Calculated properties

ordered chalcopyrite ZnSnP2; HSE; unit cell dimension a: 5.666 Å; cell length c: 11.34 Å; mass density: 4.490 g/cm^3; average nearest-neighbor distance ⟨d_NN⟩: 2.427 Å; shortest Sn nearest-neighbour distance: 2.512 Å; distance from Sn to its farthest first-shell neighbor: 2.512 Å; vs observed: a = 5.65, c = 11.3 Å (chalcopyrite, 298 K), density = 4.53 g/cm³ (chalcopyrite, from lattice constants)
Ti2Co4CuRh in P4/mmm, no. 123, pressurized to 10 GPa; GGA-PBEsol; unit cell dimension a: 3.594 Å; cell length c: 13.87 Å; mass density: 9.234 g/cm^3; average nearest-neighbor distance ⟨d_NN⟩: 2.478 Å
Ga6AsP5 in C222; r²SCAN; unit cell dimension a: 5.485 Å; unit-cell edge length b: 16.45 Å; cell length c: 5.486 Å; mass density: 4.350 g/cm^3; average nearest-neighbor distance ⟨d_NN⟩: 2.367 Å; shortest Ga nearest-neighbour distance: 2.360 Å
Ti5Al11 in P4mm, no. 99; r²SCAN; unit cell dimension a: 3.905 Å; cell length c: 16.42 Å; mass density: 3.555 g/cm^3; average nearest-neighbor distance ⟨d_NN⟩: 2.755 Å; shortest Ti nearest-neighbour distance: 2.740 Å; distance from Ti to its farthest first-shell neighbor: 2.922 Å
MnFe3Pd3Ni in Pmm2, no. 25, +1.6% (001) biaxial strain; r²SCAN; unit cell dimension a: 2.767 Å; unit-cell edge length b: 3.697 Å; cell length c: 10.71 Å; mass density: 9.099 g/cm^3; average nearest-neighbor distance ⟨d_NN⟩: 2.614 Å; shortest Ni nearest-neighbour distance: 2.566 Å
Ti2V3Fe in R-3m, no. 166; r²SCAN; unit cell dimension a: 5.032 Å; cell length c: 11.51 Å; mass density: 6.010 g/cm^3; average nearest-neighbor distance ⟨d_NN⟩: 2.538 Å
MgRh2Zn3Si2 in P3m1, no. 156; r²SCAN; unit cell dimension a: 4.062 Å; cell length c: 8.348 Å; mass density: 6.716 g/cm^3; average nearest-neighbor distance ⟨d_NN⟩: 2.508 Å
La4Ir3Ge in Pmm2, no. 25, pressurized to 3 GPa; r²SCAN; unit cell dimension a: 4.150 Å; unit-cell edge length b: 4.315 Å; cell length c: 10.71 Å; mass density: 10.44 g/cm^3; average nearest-neighbor distance ⟨d_NN⟩: 2.823 Å
GeSn4S7Se3 in P3m1, no. 156; r2SCAN+rVV10; unit cell dimension a: 3.666 Å; cell length c: 30.09 Å; mass density: 4.783 g/cm^3; average nearest-neighbor distance ⟨d_NN⟩: 2.577 Å
IrSiP in Pmn21, -0.75% biaxial strain in the (010) plane; r²SCAN; unit cell dimension a: 2.846 Å; unit-cell edge length b: 5.315 Å; cell length c: 5.972 Å; mass density: 9.238 g/cm^3; average nearest-neighbor distance ⟨d_NN⟩: 2.319 Å; shortest Si nearest-neighbour distance: 2.293 Å
beta-FeSi2, -3% (010) biaxial strain; HSE; unit cell dimension a: 9.485 Å; unit-cell edge length b: 7.775 Å; cell length c: 7.495 Å; mass density: 5.384 g/cm^3; average nearest-neighbor distance ⟨d_NN⟩: 2.263 Å; shortest Fe nearest-neighbour distance: 2.258 Å; vs observed: FeSi2 (beta, orthorhombic, Cmce): a = 9.877, b = 7.814, c = 7.83 Å (Cmce setting, powder XRD, on the paper's own axes); unstrained FeSi2 (Cmce): density = 4.74 g/cm³
TaNb3As2P2 in C2, no. 5, +3% (001) biaxial strain; r²SCAN; unit cell dimension a: 4.942 Å; unit-cell edge length b: 11.95 Å; cell length c: 4.739 Å; mass density: 7.966 g/cm^3; average nearest-neighbor distance ⟨d_NN⟩: 2.567 Å; shortest P nearest-neighbour distance: 2.551 Å
TiCrP in P-62m, no. 189, +0.8% (0001) biaxial strain; r²SCAN; unit cell dimension a: 6.429 Å; cell length c: 3.207 Å; mass density: 5.678 g/cm^3; average nearest-neighbor distance ⟨d_NN⟩: 2.403 Å; shortest Cr nearest-neighbour distance: 2.290 Å; distance from Cr to its farthest first-shell neighbor: 2.832 Å; vs observed: unstrained TiCrP (P-62m): a = 6.4, c = 3.29 Å (diffraction)
Fe2Co3Pt in P-3m1, +1.2% uniaxial strain along [0001]; GGA-PBEsol; unit cell dimension a: 3.996 Å; cell length c: 5.071 Å; mass density: 11.45 g/cm^3; average nearest-neighbor distance ⟨d_NN⟩: 2.408 Å; shortest Co nearest-neighbour distance: 2.354 Å; distance from Co to its farthest first-shell neighbor: 2.713 Å
LaSiO in R-3m, no. 166; r²SCAN; unit cell dimension a: 3.968 Å; cell length c: 26.71 Å; mass density: 5.006 g/cm^3; average nearest-neighbor distance ⟨d_NN⟩: 2.410 Å
Fe2Ga2O5 in P-3m1, no. 164, spin polarization neglected; r2SCAN+rVV10; unit cell dimension a: 3.036 Å; cell length c: 11.49 Å; mass density: 5.995 g/cm^3; average nearest-neighbor distance ⟨d_NN⟩: 1.900 Å
KRbLiHgF6 in I-4m2, no. 119; r²SCAN; unit cell dimension a: 5.934 Å; cell length c: 8.390 Å; mass density: 5.014 g/cm^3; average nearest-neighbor distance ⟨d_NN⟩: 2.220 Å
Hf4C2AsS in P-6m2, no. 187, uniaxial strain ∥ [0001]: +0.5%; r²SCAN; unit cell dimension a: 3.396 Å; cell length c: 12.25 Å; mass density: 11.47 g/cm^3; average nearest-neighbor distance ⟨d_NN⟩: 2.400 Å; shortest C nearest-neighbour distance: 2.293 Å; distance from C to its farthest first-shell neighbor: 2.318 Å
HfZr3Mo2Si4 in Amm2, no. 38, +1% (001) biaxial strain; r²SCAN; unit cell dimension a: 3.824 Å; unit-cell edge length b: 9.574 Å; cell length c: 9.409 Å; mass density: 7.293 g/cm^3; average nearest-neighbor distance ⟨d_NN⟩: 2.564 Å; shortest Si nearest-neighbour distance: 2.415 Å
CuBSSe in Cc, no. 9, +1.6% (100) biaxial strain; HSE; unit cell dimension a: 7.328 Å; unit-cell edge length b: 7.444 Å; cell length c: 5.910 Å; mass density: 4.858 g/cm^3; average nearest-neighbor distance ⟨d_NN⟩: 2.074 Å; shortest Se nearest-neighbour distance: 2.079 Å
Nb5Ni in Cmmm, no. 65, uniaxial strain ∥ [001]: -1%; r²SCAN; unit cell dimension a: 4.584 Å; unit-cell edge length b: 13.36 Å; cell length c: 3.266 Å; mass density: 8.686 g/cm^3; average nearest-neighbor distance ⟨d_NN⟩: 2.719 Å; shortest Nb nearest-neighbour distance: 2.716 Å
XeF2 in I4/mmm, no. 139; HSE06+D3; unit cell dimension a: 4.392 Å; cell length c: 7.156 Å; mass density: 4.074 g/cm^3; average nearest-neighbor distance ⟨d_NN⟩: 1.995 Å; shortest F nearest-neighbour distance: 1.995 Å; distance from F to its farthest first-shell neighbor: 1.995 Å; vs observed: a = 4.219, c = 6.991 Å (single crystal, 100 K, single-crystal X-ray diffraction), density = 4.32 g/cm³ (tetragonal, calculated from crystal structure)
Sc6Mn3AlGa2C3 in C2/m, no. 12; r²SCAN; unit cell dimension a: 9.773 Å; unit-cell edge length b: 6.411 Å; cell length c: 7.400 Å; mass density: 4.650 g/cm^3; average nearest-neighbor distance ⟨d_NN⟩: 2.223 Å; lattice parameter β (conventional cell): 101.1 deg
Hg5S3Se2 in Cm, no. 8, uniaxial strain ∥ [010]: +1.6%; r²SCAN; unit cell dimension a: 14.16 Å; unit-cell edge length b: 4.340 Å; cell length c: 10.42 Å; mass density: 7.559 g/cm^3; average nearest-neighbor distance ⟨d_NN⟩: 2.591 Å; shortest Hg nearest-neighbour distance: 2.565 Å